Calculated properties

BaMg3Zn2 [P6/mmm], spin-orbit: if heavy by phonons alone in r2SCAN, at 300 K => ρph(300 K) from r2SCAN with any SOC correction 22.46 μΩ cm, conduction-electron mean free path at 300 K calculated with r2SCAN plus any correction for spin-orbit interaction 6.1 nm
Ir5In2Sn5 [I4mm] by anisotropic Eliashberg theory in r2SCAN => Tc within anisotropic Migdal-Eliashberg theory at the r2SCAN level 0.5 K
Cu2CdGeTe3S [Cm] by Boltzmann equation in r2SCAN+rVV10 => relative coherence contribution to the lattice thermal conductivity at 300 K (BTE, r2SCAN) 1.74 %, maximum-to-minimum directional phonon thermal conductivity ratio at 300 K from vdW-corrected r²SCAN 1.27, lowest directional κL at 300 K (r2SCAN+vdW) 3.40 W/(m·K), mode-averaged phonon linewidth normalized by frequency at 300 K in r2SCAN with van der Waals corrections 2.0 %, mean κ_lat at T = 300 K obtained by solving the phonon Boltzmann equation with r2SCAN force constants 3.90 W/(m·K)
V2F7 [Imma], start: r²SCAN by spin-polarised G0W0 from r2SCAN => energy separation from the CBM up to the lowest empty d state in one-shot GW on r2SCAN 0.00 eV
MgGa2SiN4 [Pmn21] by HSE06 hybrid DFT => calculated band gap 4.5 eV
CaBi2O6 [P-31m] by r2SCAN meta-GGA => a-axis lattice thermal conductivity at 300 K (r2SCAN, phonon BTE) 8.22 W/(m·K), r2SCAN lattice thermal conductivity κL in the b direction at 300 K from the phonon Boltzmann equation 8.22 W/(m·K), lattice thermal conductivity along [001] at 300 K obtained by solving the BTE with r2SCAN force constants 3.73 W/(m·K), Λ50 at 300 K (phonon BTE, r2SCAN) 35.5 nm, directionally averaged lattice thermal conductivity κl at 300 K for a monoisotopic composition (Peierls–Boltzmann equation, r2SCAN) 6.74 W/(m·K), proportion of heat-carrying phonon scattering due to four-phonon interactions in an r2SCAN BTE calculation at 300 K 4.2 %
indium titanate [Pnma] by r2SCAN, on the structure from r2SCANh => r2SCAN electronic dielectric constant ε∞ 4.94
YMgCo2Ni2(100) surface [Imm2] by r2SCAN meta-GGA => vacuum work function 3.7 eV
ruarsite (RuAsS) [P21/c] by PBEsol, with HSE06's band energies => hole momentum relaxation time 48 fs, full-matrix-element hole mobility along the axis where it is largest 140 cm²/(V s), magnitude of the Seebeck coefficient at a hole concentration of 10¹⁸ cm⁻³ in that model 500 μV K⁻¹, m*_DOS,h (HSE06 bands) 1.74 mₑ, p-type weighted mobility μp(md*/m0)^(3/2) 220 cm²/(V s)
Ca2TmTaO6 [Imm2], (100) surface by r2SCAN meta-GGA (remark: perhaps lowered by a distortion) => surface energy σ 1.0 J/m2
Pr12Ni6Sb [Im-3] by r2SCAN meta-GGA => formation energy from the elements -0.3 eV/atom
BaLa2ZnO5 [I4/mcm] by r2SCAN meta-GGA => static dielectric constant ε0 31 [measured: static permittivity 20.3 (polycrystal, microwave dielectric measurement)]